Compound; Space group; Case; Theory; Remark; Result; measured
half-Heusler yttrium platinum antimonide; -; using the r²SCAN-relaxed structure; CAM-B3LYP; -; calculated energy band gap 2.88 eV; band gap = 0.16 eV (high-temperature resistivity)
L21 Ni2TiSn; -; -; PBE; -; enthalpy of formation -0.43 eV atom⁻¹; formation enthalpy = -0.485 eV/atom (298 K, direct reaction calorimetry)
scheelite-type PbWO4; I41/a; -; BLYP; -; calculated Eg (direct) 3.56 eV; band gap = 3.9 eV (scheelite)
Pb5Ge3O11 (lead germanate); P3; -; BLYP; -; calculated Eg (direct) 2.63 eV; band gap = 3.2 eV (single crystal, approximate)
Cu2O(SO4) (copper oxysulfate); C2/m; -; PBEsol; in its own antiferromagnetic order; total magnetic moment per atom 0.00 μB per atom; CuS0.5O2.5 (alloy, C2/m): saturation moment per atom = 0.0575 μB (along b, 1.5 K, neutron diffraction)
Cr2O3; R-3c; -; LDA; -; cell volume per atom 8.9 Å³/atom; volume = 9.64 Å³/atom (298 K, diffraction)
SrCu2O2; I41/amd; -; PBE+D3; -; enthalpy of formation -1.37 eV atom⁻¹; -
MnSO4 (manganese sulfate); Cmcm; -; SCAN; -; cell volume per atom 11.9 Å³/atom; volume = 12.09 Å³/atom (diffraction)
CeRhIn5; P4/mmm; -; HSE06+D3; -; "length of lattice vector a 4.580 angstrom; unit-cell edge length c 7.446 angstrom"; a = 4.638, c = 7.521 Å (tetragonal HoCoGa5-type, single crystal, 1.9 K, single-crystal neutron diffraction)
Ba2TiO4 (barium orthotitanate); P21/c; -; r2SCAN; -; "length of lattice vector a 6.148 angstrom; b lattice parameter 7.682 angstrom; unit-cell edge length c 11.873 angstrom; unit-cell angle β 117.45 degrees"; -
KSi2P3; C2/c; -; HSE06; -; enthalpy of formation -0.41 eV atom⁻¹; -
cubic rubidium manganese fluoride; -; -; revPBE+D3; -; cell volume per atom 16.1 Å³/atom; -
orthorhombic lead hafnate; Pbam; -; r²SCAN0; -; calculated Eg (direct) 4.92 eV; band gap = 3.4 eV (perovskite, optical measurement)
vacancy-ordered double perovskite rubidium hexabromotellurate; Fm-3m; -; HSE06; -; length of lattice vector a 10.987 angstrom; a = 10.774 Å (synchrotron powder X-ray diffraction)
EuCd2P2; P-3m1; -; LAK; -; enthalpy of formation -0.73 eV atom⁻¹; -
V (vanadium); Im-3m; -; rVV10; -; spin magnetic moment of V 0.00 Bohr magnetons; -
wurtzite magnesium telluride; P63mc; -; HSEsol; -; cell volume per atom 33.1 Å³/atom; volume = 32.42 Å³/atom (diffraction)
K2Si4O9; P63/m; -; PBE; -; "length of lattice vector a 6.702 angstrom; unit-cell edge length c 9.631 angstrom"; a = 6.612, c = 9.51 Å (diffraction)
L21 Ru2TiSn; -; -; PET-OMat (a learned potential that was trained on PBE), at its own relaxed structure and not DFT's; -; enthalpy of formation -0.56 eV atom⁻¹; -
rhombohedral SbI3; R-3; -; r²SCANh; -; calculated Eg (direct) 2.94 eV; band gap = 2.3 eV
orthorhombic nickel monosilicide; Pnma; -; PET-MAD, Reuss's bound at 300 K, on a structure that the potential relaxed and DFT didn't; -; bulk elastic modulus 158 GPa; bulk modulus = 165 GPa (powder, 300 K, synchrotron X-ray diffraction in a diamond anvil cell)
Eu (europium); Im-3m; -; revPBE+D3; in its own antiferromagnetic order; total magnetic moment per atom 0.00 μB per atom; -
hexagonal rhenium diboride; -; -; r²SCAN+rVV10; -; "longitudinal acoustic velocity (vL) 7.68 km s⁻¹; vT 4.81 km s⁻¹; characteristic Debye temperature Θ 753 K"; Debye temperature = 731 K (hexagonal ReB2 type, 295 K, from elastic constants, resonant ultrasound spectroscopy)
CsSc(SeO3)2; Pnma; -; LDA; -; "length of lattice vector a 17.157 angstrom; b lattice parameter 5.566 angstrom; unit-cell edge length c 6.726 angstrom"; a = 17.48, b = 5.604, c = 6.992 Å (298 K, diffraction, on the paper's own axes)